Computed values

Formula & Space group & System & Theory & Result & observed \\
\hline
LiAlO2 & P63mc & - & r2SCAN & volume 8.1 Å³ per atom & LiAlO2 (P41212): volume 10.43 Å³/atom (345 K, diffraction) \\
KCd2Zn2P3 & R-3m & - & the study of doping limits (r²SCAN, against HSE06's band edges) & n-type doping limit below the conduction-band bottom 0.34 eV; p-type doping limit above the valence-band top -0.36 eV & - \\
CuN$_{2}$NiSr$_{2}$(010) surface & No. 47 & spin-restricted & r2SCAN & surface energy 1.10 J/m² & - \\
AlGeLiSe$_{4}$ & No. 23 & - & DD-RSH-CAM with spin-orbit coupling & computed excess of the least direct gap over the band gap by DD-RSH-CAM 0.20 eV & - \\
Si: the Si(001) surface with 1 C, 1 O and 2 H added, structure 39c75f & - & - & PBEsol & energy from the start -4.16 eV & - \\
FeVO4 & Cmcm & - & r²SCAN+U & largest atomic moment 3.99 μB; magnetisation 0.00 T; lead of parallel spins over the best other order -23 meV per magnetic atom & FeVO4 (P-1): ordered moment 4.51 μB (for Fe, the largest of three sites, along the ellipse's major axis, at 2 K, by neutron diffraction) \\
Au$_{2}$Mg$_{10}$Pd$_{9}$(110) surface & No. 107 & - & r2SCAN & surface energy 1.15 J/m² & - \\
BiF$_{6}$Rb & No. 148 & - & r2SCAN & formation energy -2.40 eV per atom & - \\